First-principles data

With HSE06 hybrid DFT, we obtain for Mg3Pt4Al [I4/mmm, No. 139] a V/N of 15.1 Å³/atom.

With PET-OMat-S (machine-learned potential), we obtain for MnPt7 [I4/mmm, No. 139] a V/N of 15.4 Å³/atom.

Calculations on Ag2Zn5Al [I4/mmm, No. 139] (starting from the I4/mmm structure) with GGA-PBEsol yield a V/N of 14.9 Å³/atom.

With TM, we obtain for CaLaY2Te4 [P2/m, No. 10] a V/N of 30.3 Å³/atom.

With SCAN+rVV10, we obtain for ordered GeTe0.5Se0.5 [P4/mmm, No. 123] (uniaxial strain ε = +0.5% along [110]) a V/N of 24.1 Å³/atom.

With GGA-PBEsol, we obtain for ordered TiIn0.8Ga0.2 [P4/mmm, No. 123] (uniaxial strain ε = +1.5% along [110]) a V/N of 17.8 Å³/atom.

Calculations on CoB [I41/amd, No. 141] (+1% biaxial strain parallel to (001)) with GGA-PBEsol yield a V/N of 7.7 Å³/atom. In the lab, unstrained CoB (Pnma) shows a volume of 7.86 Å³/atom (diffraction).

Calculations on Au3Cd4 [I4/mmm, No. 139] with r2SCAN meta-GGA yield a V/N of 19.5 Å³/atom.